Calculated properties

[PET-OMat (a learned potential that was trained on PBE), at its own relaxed structure and not DFT's] antifluorite lithium sulfide: volume = 15.4 Å³ per atom; vs expt.: volume 15.62 Å³/atom (diffraction)
[r2SCANh] Cs2CuCl4 [Pnma]: volume = 33.1 Å³ per atom; vs expt.: volume 32.85 Å³/atom (diffraction)
[revTPSS] VCuRb2S4 [Fddd, orthorhombic]: lattice constant a = 5.394 Å, lattice constant b = 13.534 Å, lattice constant c = 23.817 Å; vs expt.: a = 5.448, b = 13.31, c = 23.431 Å (293 K, diffraction, on the paper's own axes)
[r2SCAN0] Sn3Y5 [P63/mcm, hexagonal]: lattice constant a = 8.933 Å, lattice constant c = 6.592 Å; vs expt.: a = 8.902, c = 6.536 Å (diffraction)
[BLYP] spinel tin nitride [Fd-3m, cubic]: bulk modulus = 137 GPa; vs expt.: bulk modulus 158 GPa (powder, high-pressure X-ray diffraction in argon)
[DFT (r2SCAN)] 1T-vanadium(II) chloride: volume = 22.6 Å³ per atom
[revTPSS] hcp erbium (remark: 4f moments left out): spin moment of Er = 0.00 μB; vs expt.: ordered moment 9 μB (hcp, for Er, neutron diffraction)
[BLYP] dolomite calcium magnesium carbonate: static dielectric constant = 8.0; vs expt.: static permittivity 8 (dolomite)
[revPBE] Heusler AlVMn2: volume = 12.5 Å³ per atom
[hybrid DFT (HSE06)] NbRh3 [Pm-3m]: elastic constant C33 = 466 GPa, elastic constant C44 = 205 GPa, elastic constant C66 = 205 GPa
[LAK] SrGa2S4 [Fddd]: volume = 24.3 Å³ per atom
[vdW-DF2] K4Si23 [Pm-3n, cubic]: volume = 21.6 Å³ per atom; vs expt.: volume 20.24 Å³/atom (diffraction)
[PBE0] AgVO8I2 [Pccn, orthorhombic]: lattice constant a = 10.617 Å, lattice constant b = 18.725 Å, lattice constant c = 14.135 Å
[r2SCAN-L] cesium silver antimony chloride double perovskite: formation energy = -1.48 eV per atom
[hybrid DFT (HSE06)] Ga2EuSe4 [Fddd, orthorhombic], r2SCAN+rVV10 optimized structure: calculated least direct gap = 2.11 eV
[LAK] magnesium aluminate spinel [Fd-3m, cubic]: bulk modulus = 203 GPa; vs expt.: bulk modulus 196.9 GPa (adiabatic)
[r2SCAN, corrected for spin-orbit coupling] indium(I) iodide [Cmcm, orthorhombic]: formation energy = -0.53 eV per atom; vs expt.: formation enthalpy -116 kJ/mol (orthorhombic)
[HSEsol] chalcopyrite CdSiAs2 [I-42d]: static dielectric constant = 12.7
[r2SCAN+rVV10] titanium aluminum carbide 312 MAX phase: lattice constant a = 3.064 Å, lattice constant c = 18.594 Å; vs expt.: a = 3.079, c = 18.589 Å (polycrystal, Rietveld refinement)
[DFT (PBE)] niter (potassium nitrate): formation energy = -1.01 eV per atom; vs expt.: formation enthalpy -495 kJ/mol (298 K)
[r2SCANh] Cu3SbSe4 [I-42m]: volume = 22.5 Å³ per atom; vs expt.: volume 22.59 Å³/atom (diffraction)
[rVV10] iron(II) iodide [P-3m1, trigonal]: volume = 31.5 Å³ per atom
[DFT (LDA)] Ga3Ce3Ge2O10S3 [P-62c, hexagonal]: spin moment of Ce = 0.88 μB
[r2SCAN+rVV10] rubidium metaborate [R-3c, rhombohedral]: volume = 15.6 Å³ per atom; vs expt.: volume 16.12 Å³/atom (293 K, diffraction)